Computed values

1. Al2 Hg1 O4 (P-42m, #111): DFT (PBEsol) (remark: doubtful) c-axis lattice parameter 5.203 Å
2. merenskyite (palladium ditelluride), -1.5% equibiaxial strain in (10-10): r2SCAN meta-GGA c-axis lattice parameter 5.180 Å, ρ 8.119 g/cm3, mean distance to the closest neighbouring atom 2.703 Å, shortest Pd nearest-neighbour distance 2.703 Å, maximum first-shell Pd–neighbour separation r_max 2.725 Å, εzz (z normal to the (10-10) plane) 1.251 % [lab value: unstrained PdTe2 (Cd(OH)2 (C6) type, P-3m1): density = 8.3 g/cm³ (single crystal, X-ray density); unstrained PdTe2 (CdI2 type, P-3m1): a = 4.036, c = 5.13 Å (polycrystal)]
3. LuHI2 (P63/mmc), +0.8% uniaxial strain along [11-20]: HSE06+D3 (remark: doubtful: the cell may not be fully relaxed) c-axis lattice parameter 15.75 Å, ρ 6.795 g/cm3, avg. transverse strain εT -0.159 %
4. Mg3 Nb6 O11 (P-3m1, #164), -0.75% equibiaxial strain in (10-10): HSE06 hybrid DFT c-axis lattice parameter 7.385 Å, ρ 5.783 g/cm3, mean distance to the closest neighbouring atom 2.028 Å, shortest Mg nearest-neighbour distance 1.960 Å, maximum first-shell Mg–neighbour separation r_max 2.075 Å, εzz (z normal to the (10-10) plane) 0.569 % [lab value: unstrained Mg3 Nb6 O11 (P-3m1): a = 6.042, c = 7.468 Å (diffraction)]